Simulation summary

SevenNet-l3i5 (machine-learned potential) predicts that orthorhombic HfZrTiN₃ (space group #44) (+1.5% uniaxial strain along [100]) has a volume of 11.3 Å³/atom. DFT (PBEsol) predicts that monoclinic Al₆PAs₅ (space group #6) (-4.5% biaxial strain in the (001) plane) has a volume of 21.0 Å³/atom. MACE-MPA-0 (machine-learned potential) gives NiAu (space group R-3m) (-2% biaxial strain in the (0001) plane) a volume of 14.4 Å³/atom. optB88-vdW gives orthorhombic Mg₃PAs (space group #67) (-1.2% uniaxial strain along [001]) (remark: doubtful: the cell isn't fully relaxed) a volume of 23.2 Å³/atom. DFT-LDA predicts that Bi5SbTe6 (space group P3m1) has a volume of 32.8 Å³/atom. r2SCAN meta-GGA predicts that tetragonal lutetium niobate (LuNbO₄) (space group #115) (at 8 GPa) has a volume of 10.8 Å³/atom. PET-MAD-S 1.6 (machine-learned potential) predicts that L11 NiCu has a volume of 10.8 Å³/atom. MACE-MPA-0 (machine-learned potential) predicts that hexagonal Ni₃Sb (space group #194) has a volume of 12.9 Å³/atom. Experimentally, Ni3Sb (Pmmn) has a volume of 13.02 Å³/atom (diffraction). DFT (PBE) gives byströmite (magnesium antimonate) a volume of 11.6 Å³/atom. Measurements on it find a volume of 10.97 Å³/atom (diffraction). MACE-MPA-0 (machine-learned potential) gives cubic ordered BaZr₀.₅Ti₀.₅O₃ (space group #225) a volume of 14.2 Å³/atom. r²SCAN+rVV10 gives Y2HfSiO7 (space group Cm) a volume of 14.4 Å³/atom. revPBE predicts that tetragonal ordered CdS₀.₅Se₀.₅ (space group #115) has a volume of 29.1 Å³/atom. DFT (PBE) predicts that B2 RuGa has a volume of 13.9 Å³/atom. Measurements on it find a volume of 13.64 Å³/atom (diffraction). DFT-LDA gives CdI2-type tin diselenide (+1% uniaxial strain along [11-20]) a volume of 24.6 Å³/atom. Experiment gives unstrained SnSe2 (P-3m1) a volume of 25.74 Å³/atom (diffraction). PET-OMAD-S (machine-learned potential) predicts that Ta3WC4 (space group R-3m) has a volume of 10.8 Å³/atom. DFT-LDA gives AlSiGeTaO8 (space group I-4m2) (-0.5% biaxial strain in the (001) plane) a volume of 9.8 Å³/atom. PET-OMat-S (machine-learned potential) gives Ce2BiO2 (space group I4/mmm) (+1.5% biaxial strain in the (100) plane) a volume of 21.7 Å³/atom. In the lab, unstrained Ce2BiO2 (I4/mmm) shows a volume of 22.35 Å³/atom (diffraction). SevenNet-0 (machine-learned potential) gives rhombohedral BTO a volume of 13.5 Å³/atom. In experiments on BaTiO3 (R3m), the volume is 12.84 Å³/atom (diffraction). DFT (PBE) predicts that Ga3Al2N5 (space group I-4m2) (+0.5% uniaxial strain along [001]) has a volume of 11.3 Å³/atom. SevenNet-0 (machine-learned potential) predicts that tetragonal ZrSiC₂ (space group #115) (remark: doubtful: it relaxed to a cell whose proportions differ from the given one's by over 8%) has a volume of 13.1 Å³/atom. GFN1-xTB (tight binding) predicts that orthorhombic InAl₂P₃ (space group #25) (+3% uniaxial strain along [010]) has a volume of 23.3 Å³/atom. r2SCAN meta-GGA gives monoclinic CdAl₄O₇ (space group #15) (+1.2% uniaxial strain along [100]) a volume of 12.2 Å³/atom. CHGNet 0.3.0 (machine-learned potential) gives rutile TiO2 (space group P42/mnm) a volume of 10.7 Å³/atom. Experiment gives TiO2 (P42/mnm) a volume of 10.38 Å³/atom (diffraction). DFT (PBEsol) predicts that monoclinic ordered Ga₀.₂Al₀.₈P (space group #8) has a volume of 20.4 Å³/atom.